compound	space group	system	method	atomic volume [Å^3/atom]	measured
vacancy-ordered double perovskite cesium hexachlorostannate	Fm-3m, no. 225	+1.5% biaxial strain in the (001) plane	AM05	34.5	unstrained Cs2SnCl6 (Fm-3m): volume 30.97 Å³/atom (diffraction)
MoSe8W3	P-6m2, no. 187	at 8 GPa	PBE+D3(BJ)	17.9	-
AsGaPTl	R3m, no. 160	-	GGA-PBE	26.1	-
anatase (titanium dioxide)	-	+2% uniaxial strain along [110]	PET-OMat-S+D3(BJ) (machine-learned potential)	11.5	unstrained TiO2 (I41/amd): volume 12.01 Å³/atom (diffraction)
copper	-	+0.8% uniaxial strain along [110]	EAM (force field)	11.8	unstrained Cu (Fm-3m): volume 11.81 Å³/atom (diffraction)
NiPtW2	Pmmm, no. 47	-	EAM (force field)	15.2	-
Cd2SeTe	R3m, no. 160	-	PET-MAD-S 1.6 (machine-learned potential)	32.0	-
V4Zn5	I4/mmm, no. 139	+0.8% biaxial strain in the (001) plane	MACE-MPA-0 (machine-learned potential)	14.0	unstrained V4Zn5 (I4/mmm): volume 14.22 Å³/atom (diffraction)